First-principles data

| crystal | symmetry | case | method | remark | result | measured |
|---|---|---|---|---|---|---|
| Li₆MgCl₈ | Fm3̄m | biaxially strained by -2.25% in the (110) plane | HSEsol | - | calculated electronic band gap 7.62 eV | - |
| Hf3ZrO8 | P1 | - | DFT-PBE | - | electron effective mass 1.41 m0 | - |
| KCuVN₂ | P4̄m2 | -1% uniaxial strain parallel to [110] | DFT-PBEsol | - | lattice constant a 3.473 angstrom; cell parameter along the c axis 6.158 angstrom; theoretical density 4.060 g cm⁻³; average distance from each atom to its closest neighbor 2.129 angstrom; minimum first-shell distance around V 1.972 angstrom; d_max from V to its first coordination shell 1.972 angstrom | - |
| CrCdSTe | P3m1 | +0.5% uniaxial strain parallel to [11̄00] | DFT-PBEsol | - | net magnetic moment μ 0.86 μ_B/atom | - |
| Co₃Pd | P6̄m2 | - | DFT-PBEsol | - | lattice constant a 2.563 angstrom; cell parameter along the c axis 8.146 angstrom; theoretical density 10.15 g cm⁻³; average distance from each atom to its closest neighbor 2.453 angstrom | - |
| Mo4Nb2N3 | C2/m | - | DFT-PBE | - | formation enthalpy -0.52 eV per atom | - |
| GaAl2N3 | P3m1 | -3% biaxial strain in the (0001) plane | DFT-PBE | - | lattice strain Δd/d0 of the (0001) planes 1.469 % | - |
| HfTiN | Cmmm | -1.5% uniaxial strain parallel to [100] | DFT (LDA) | - | calculated electronic band gap 0.00 eV | - |
| Mg₃ZnO₄ | R3̄m | - | WC | - | cell volume per atom 9.6 Å³/atom | - |
| WAg | Pm3̄m | - | DFT-PBE | - | formation enthalpy 1.19 eV per atom | - |
| MgZnSSe | Pmm2 | - | r²SCANh | - | calculated minimum direct band gap 3.144 eV | - |
| nickel difluoride (NiF₂) | - | nanosheet | PW91+U | - | ionization potential (IP) 9.40 eV | - |
| Sc₂InGaSe₆ | R3 | - | DFT-PBEsol | doubtful | harmonic mean of the directional hole effective masses 0.663 m0 | - |
| HfMoCN | R3m | - | PW91 | - | D(E) averaged from about 0.2 eV below to about 0.2 eV above EF 0.513 states/eV per atom | - |
| Mg₂AsCl | R3m | - | PET-OMat-S+D3(BJ) (machine-learned potential) | - | cell volume per atom 25.3 Å³/atom | - |
| GaAl₃O₆ | R3 | biaxially strained by -2.4% in the (0001) plane | HSE06@PBE | - | calculated electronic band gap 6.74 eV | GaAl3O6 (alloy, R-3c): band gap 7.88 eV (film, XPS energy-loss onset) |